Computed values

Within PBE, Pb3C2Ge (space group P3m1, no. 156) is found to have an average DOS within approximately ±0.2 eV of the Fermi level of 0.262 states/eV per atom.
Within PBEsol, a 2D sheet of germanium carbide is found to have an electron affinity of 2.83 eV.
The (0 1 0) surface of Fe2GaN3 (space group Imm2, no. 44) (film 18.9 angstroms in thickness) was studied in PET-OMat-S (machine-learned potential), where its surface formation energy equals 1.53 J m⁻².
Au_Cu (next to 8 Cu and 4 Ni) in CoNiCu2 (space group P4mm, no. 99) (doped at 1 in 18, biaxially strained by -3.6% in the (001) plane) was studied in PBEsol, where its average DOS within approximately ±0.4 eV of the Fermi level equals 0.795 states/eV per atom, its near-EF spin polarization equals -47.49 %, its net spin magnetic moment per cell equals 17.97 μB and its highest spin moment of any atom equals 1.521 μB.
Within PBEsol, the (1 1 0) surface of WMoN (space group P2/m, no. 10) (film 7.4 angstroms in thickness) is found to have an average DOS within approximately ±0.2 eV of the Fermi level of 0.653 states/eV per atom.
Within HSE06@PBE, WMoS4 (space group C2/m, no. 12) is found to have a calculated band gap of 1.31 eV. As measured, WMoS4 (alloy, P63/mmc) has a band gap of 1.4 eV (photoluminescence at ambient conditions).
Within r2SCAN+D4, the (1 1 0) surface of rock-salt magnesia (film 19.3 angstroms in thickness) (remark: doubtful: it includes the strain energy of another functional's geometry) is found to have a surface formation energy of 2.64 J m⁻². As measured, MgO (Fm-3m) has a mean surface energy of 1 J/m² (298 K, in vacuum).
Within r2SCAN+rVV10, ZrSnS4 (space group P2/m, no. 10) (remark: doubtful: it includes the strain energy of another functional's geometry) is found to have a formation enthalpy of -1.16 eV per atom.
The (11-20) surface of K2Ge2CS (space group P3m1) (7.0 Å film) was studied in PBE, where its calculated smallest valence-to-conduction band gap at the same k-point equals 0.396 eV.
Within PBEsol, the (001) surface of PtPb4 (space group Ccce) (13.4 Å film) is found to have a surface formation energy of 0.64 J m⁻².
Within r2SCAN+D3(BJ), Ti_Ta (8-fold site) in Ta2Se (space group P4/nmm, no. 129) (1 out of 16) is found to have a cell length a of 3.362 Å, a cell length c of 9.892 Å, a doped-site bond distance d_avg, averaged over the 8 nearest neighbours of 2.765 Å and a ΔV/V (per-atom volumes) of -0.483 %.
Within PBEsol, MnNiAs2O6 (space group R3m, no. 160) is found to have an elastic Debye temperature θD of 452.7 K.
Within LDA, Ge_Al (next to 1 As and 3 P) in Ga3Al2P3As2 (space group Cm, no. 8) (1 out of 6) is found to have a calculated largest spacing between adjacent energy levels near the Fermi level of 1.080 eV and a calculated energy gap between occupied and unoccupied states of 0.000 eV.
Within PBEsol, a neutral H interstitial in MgCdZnO3 (space group Imm2) (30-atom cell, from the pure elements) is found to have a defect formation enthalpy ΔHf of 0.27 eV.
L12 Fe3Pt (space group Pm-3m) was studied in LDA, where its average DOS within approximately ±0.4 eV of the Fermi level equals 1.362 states/eV per atom, its near-EF spin polarization equals -13.91 % and its highest spin moment of any atom equals 2.400 μB. In experiments on it, the ordered moment is 2.7 μB (Cu3Au type, for Fe, 4.2 K, atomically ordered).
BaSrNF (space group R3m, no. 160) was studied in PBE+D4, where its me* equals 0.66 m₀.
Within PBE, the (11-20) surface of w-BN (space group P63mc) (5.1 Å film) is found to have a calculated band gap of 3.93 eV. As measured, bulk BN (hexagonal, P63/mmc) has a band gap of 5.96 eV (quasi-direct).
Within PET-MAD-S 1.6 (machine-learned potential), Ga_Si (site 2 of 2) in WSiC2 (space group P3m1, no. 156) (1 out of 8) is found to have a substitutional energy of 1.47 eV.
4H-silicon carbide (space group P63mc, no. 186) (with -1% equibiaxial strain applied parallel to (0001)) was studied in PBE, where its cell length a equals 3.063 Å and its cell length c equals 10.15 Å. Experimentally, unstrained SiC (4H, P63mc) has a = 3.08 Å (may contain about 1 at% Al, X-ray diffraction).
A sheet of VSnS4 (space group C2/m) (1 layer) was studied in rVV10, where its average nearest-neighbor distance equals 2.444 Å, its thickness excluding van der Waals radii equals 2.899 Å, its cell length a equals 3.503 Å and its b-axis lattice constant equals 6.334 Å.
Within PET-MAD-S 1.6 (machine-learned potential), γ-tin(II) fluoride is found to have an average volume per atom of 18.0 Å³ per atom. Experiment gives SnF2 (P212121) a volume of 18.11 Å³/atom (diffraction).
Within HSE06@PBE, the (0001) surface of β-silicon nitride (film 5.8 angstroms in thickness) is found to have an ionization potential of 7.07 eV.
SiH (space group P-3m1, no. 164) was studied in HSE06@PBE, where its calculated band gap equals 2.73 eV.
rock-salt LaSb (space group Fm-3m) was studied in PBE, where its formation enthalpy equals -1.28 eV per atom. When it is measured, the formation enthalpy is -70.8 kcal/mol, or -1.54 eV/atom (NaCl type).
Within r2SCAN+D3(BJ), TiPt3SSe7 (space group Pm) is found to have an average DOS within approximately ±0.4 eV of the Fermi level of 0.164 states/eV per atom.
A 2D sheet of BiSbSeTe2 (space group C2/m, no. 12) (thickness of 2 layers) was studied in rSCAN, where its ionization potential equals 5.05 eV.
Within PBEsol, Si2GeSn (space group P-4m2, no. 115) is found to have a cell length a of 4.080 Å and a cell length c of 5.788 Å.
CaF2 (space group Pnma) was studied in vdW-DF-C09, where its formation enthalpy equals -4.23 eV per atom. Experiment gives CaF2 (fluorite, Fm-3m) a formation enthalpy of -1215 kJ/mol, or -4.198 eV/atom (298 K).
Within PBE, a 2D sheet of platinum diselenide is found to have a calculated band gap of 1.43 eV.
The (0 1 0) surface of HFeSe2 (space group Pnnm, no. 58) (film 5.9 angstroms in thickness) was studied in LDA, where its average DOS within approximately ±0.2 eV of the Fermi level equals 0.911 states/eV per atom, its near-EF spin polarization equals -62.87 % and its highest spin moment of any atom equals 1.851 μB.
Within PBEsol, Ga_Si (next to 2 Nb, 6 Si and 4 Ta) in NbTaSi2 (space group Pmm2, no. 25) (12.5% Ga-doped) is found to have an average DOS within approximately ±0.4 eV of the Fermi level of 0.444 states/eV per atom.
The (10-11) surface of BaAg2S2 (space group P-3m1, no. 164) (film 13.5 angstroms in thickness) was studied in HSE06@PBE, where its electron affinity equals 3.67 eV.